Sn3Mg5K2 [#139] by LDA -> heat of formation -0.27 eV per atom
Sc2YAlO6 [P-6m2] by GGA-PBEsol -> heat of formation -3.31 eV per atom
SnSrTi2O6 [P4mm] by GGA-PBEsol -> heat of formation -2.81 eV per atom
CoInNi [P3m1] by revPBE (remark: doubtful: it includes the strain energy of another functional's geometry) -> heat of formation 0.39 eV per atom
In4PSb3 [Pmm2] by SCAN (remark: doubtful: it includes the strain energy of another functional's geometry) -> heat of formation -0.19 eV per atom
Hf4CN3 [#47] by LDA (remark: doubtful: it includes the strain energy of another functional's geometry) -> heat of formation -2.11 eV per atom
CuCo2 [#123] by PET-OMat-S (machine-learned potential) -> heat of formation 0.76 eV per atom
Ge2SSe [Amm2] by rev-vdW-DF2 -> heat of formation -0.28 eV per atom
cubic lead hafnium oxide, started as Pmmm by r²SCAN (remark: doubtful: it includes the strain energy of another functional's geometry) -> heat of formation -2.71 eV per atom
AlTlSSe [#160] by GGA-PBEsol -> heat of formation -0.74 eV per atom
AlInO3 [#167] by r²SCAN (remark: doubtful: it includes the strain energy of another functional's geometry) -> heat of formation -2.45 eV per atom
PtW2Se2Te4 [#156] by GGA-PBEsol (remark: doubtful: it includes the strain energy of another functional's geometry) -> heat of formation -0.05 eV per atom
Sr3NAs [#62] by PET-OMat-S (machine-learned potential) -> heat of formation -0.92 eV per atom
Al2Ga3YN6 [#8] by PET-OMAD-S (machine-learned potential) -> heat of formation -0.98 eV per atom
CuPt-ordered Ga2PAs by GGA-PBE -> heat of formation -0.38 eV per atom
ZrSr2GeO6 [#38] by r²SCAN+rVV10 -> heat of formation -3.06 eV per atom
Al2MgSiO6 [#187] by PBE+D2 (remark: doubtful: it includes the strain energy of another functional's geometry) -> heat of formation -2.55 eV per atom
ScB2N3 [Fmm2] by r²SCAN+rVV10 (remark: doubtful: it includes the strain energy of another functional's geometry) -> heat of formation -0.88 eV per atom
AlGa2N3 [#186] by PBE+D3(BJ) (remark: doubtful: it includes the strain energy of another functional's geometry) -> heat of formation -0.86 eV per atom
Re2SeTe3 [#156] by GGA-PBEsol (remark: doubtful: it includes the strain energy of another functional's geometry) -> heat of formation 0.18 eV per atom
FeOCl, sheet by GGA-PBEsol (remark: not the ground state) -> heat of formation -0.96 eV per atom
TaSiC2 [#156] by GGA-PBEsol -> heat of formation 0.01 eV per atom
L12 AuCu3 [#221] by LDA (remark: doubtful: it includes the strain energy of another functional's geometry) -> heat of formation -0.01 eV per atom [observed: formation enthalpy = -29 kJ/mol (320 K)]
SnLi2Cl6 [#225] by SevenNet-0 (machine-learned potential) -> heat of formation -1.19 eV per atom
Bi2In2Pd3Co3 [#25] by PET-OMat-S (machine-learned potential) -> heat of formation 0.07 eV per atom
cubic barium metastannate by GGA-PBEsol -> heat of formation -2.30 eV per atom
Rb2Se5 [P212121] by GGA-PBE -> heat of formation -0.60 eV per atom
Ru3Al2 [P-6m2] by LDA -> heat of formation -0.04 eV per atom
Hf2ZrCN2 [C2] by r²SCAN+rVV10 (remark: doubtful: it includes the strain energy of another functional's geometry) -> heat of formation -1.83 eV per atom
PbZrSr2O6 [#38] by GGA-PBEsol -> heat of formation -2.49 eV per atom
InAlNSb [P3m1] by GGA-PBEsol -> heat of formation -0.01 eV per atom
Zn2Cd2MgS5 [#12] by GGA-PBE -> heat of formation -0.65 eV per atom